Within r2SCAN+rVV10, AgAlTeS [Cc] is found to have a volumetric mass density of 4.85 g/cm^3, an energy relative to competing phases of 61 meV atom⁻¹ and an E_coh of 3.74 eV atom⁻¹.
Within DFT (r2SCAN), Ba2Ir3O8 [C2/m] is found to have a volumetric mass density of 8.27 g/cm^3, an energy relative to competing phases of 42 meV atom⁻¹ and an E_coh of 5.29 eV atom⁻¹.
GaGeO3 [P-31m] was studied in evGW0, where its calculated E_gap equals 5.0 eV.
Within DFT (r2SCAN), a neutral oxygen vacancy defect (VO) in Y2Ti3O9 [Pnma] is found to have a change in net spin moment caused by a single vacancy of 0.00 Bohr magnetons.
Within DFT (r2SCAN), WTe3O12 [P-1] is found to have a mean atomic volume of 12 Å3/atom.
Interstitial P in Cu2MgSnTe4 [I-42m] was studied in r2SCAN+rVV10, against HSE06's band edges, where its position of the defect's donor level below E_CBM equals 0.44 eV, its acceptor level above the VBM equals 0.50 eV and its deepest defect level measured from the nearest band edge equals 0.44 eV.
UHfTa2C4 [R3m] was studied in DFT (r2SCAN) (remark: the magnetic order is undecided), where its maximum local moment m_max equals 1.10 Bohr magnetons, its net magnetization equals 0.16 T, its magnitude of the spin polarisation P at the Fermi energy equals 18 % and its energy advantage of parallel spin alignment over the best alternative arrangement equals 1 meV per magnetic atom.
A neutral oxygen vacancy defect (VO) in GdMo16O44 [R-3] (μ_O at the O-rich limit) was studied in DFT (r2SCAN), where its defect formation energy equals 4.4 eV.
The (131) surface plane of monoclinic Nb6C5 was studied in RPBE, where its O adsorption energy (RPBE) equals -0.964 eV.
Within DFT (r2SCAN), Zr3IrN [Cmcm] is found to have a volumetric mass density of 9.41 g/cm^3, an energy relative to competing phases of -17 meV atom⁻¹, an E_coh of 7.05 eV atom⁻¹ and a density of states at the Fermi energy of 0.50 per eV per atom.
LaAsS [Pnma] was studied in a fit to the RPA's screening (on r2SCAN's bands), where its range-separation parameter μ equals 1.28 Å⁻¹.
When Sb2TeSe2 (R3m) is measured, the volume is 28.79 Å³/atom (diffraction). Sb2TeSe2 [R3m] was studied in r2SCAN+D4, where its mean atomic volume equals 29 Å3/atom.
Zr6CN2 [P-31m] was studied in DFT (r2SCAN), where its E_form equals -1.1 eV atom⁻¹.
Within DFT (r2SCAN), CaTlBi2 [P4/mmm] is found to have a G-modulus of 14 GPa and a Young's modulus of 39 GPa.
Within DFT (r2SCAN), the (100) surface of MgHfCu4 [F-43m] is found to have a work function of 4.0 eV.
Within DFT (r2SCAN), CaCe2PN5 [I4/mcm] is found to have a K_0 of 159 GPa.
La2In [P-6m2] was studied in DFT (r2SCAN), where its K_0 equals 41 GPa.
Within hybrid DFT (HSE06), CdZnSn2As4 [I-4] is found to have a calculated minimum direct band gap of 0.51 eV and a calculated E_g^SOC of 0.39 eV.
The (131) surface plane of Mn3Al2Ge [Cmmm] was studied in DFT (r2SCAN), where its surface energy σ equals 1.2 J m-2.
The (011) surface plane of La8TaV7O32 [P1] was studied in DFT (r2SCAN), where its surface energy σ equals 0.6 J m-2.
Rb2WF6 [I4/mmm] was studied in r2SCAN+U, where its volumetric mass density equals 4.73 g/cm^3 and its energy relative to competing phases equals 33 meV atom⁻¹.
Li2Mg3Si2 [R3m] was studied in DFT (r2SCAN), where its volumetric mass density equals 1.86 g/cm^3, its energy relative to competing phases equals 11 meV atom⁻¹ and its E_coh equals 2.75 eV atom⁻¹.
ZrCoBi [F-43m] was studied in DFT (r2SCAN), where its K_0 equals 131 GPa.
The (100) surface plane of CaTa2O6 [Pmma] was studied in DFT (r2SCAN) (remark: about 0.3 eV more on a face of like energy), where its semi-local DFT ionization potential (IP) equals 5.23 eV and its electron affinity (semilocal DFT) equals 1.93 eV.
Y2IrGa8 [P4/mmm] was studied in DFT (r2SCAN), where its K_0 equals 88 GPa.
The (130) surface of MoZn5 [Cmmm] was studied in DFT (r2SCAN), where its surface energy σ equals 1.4 J m-2.
LiNi4Al8 [I4/mmm] was studied in r2SCAN+rVV10, where its E_form equals -0.5 eV atom⁻¹.
Within BEEF-vdW, on RPBE's structures, the (100) surface of Zr4BN3 [Pm-3m] is found to have a H adsorption energy (BEEF-vdW) of -0.28 eV.
La2SiAs [Cmcm] was studied in DFT (r2SCAN), where its calculated E_gap equals 0.0 eV.
Within r2SCAN+rVV10, Fe6CoGe [R-3m] is found to have a net magnetic moment μ of 2.2 Bohr magnetons per atom.
Ag7MgCd4Ge4S16 [P1] was studied in r2SCANh, where its net magnetic moment μ equals 0.0 Bohr magnetons per atom.
Within RPBE, the (112) surface plane of D022 TaGa3 (slab: large) is found to have a H adsorption energy (RPBE) of -0.34 eV.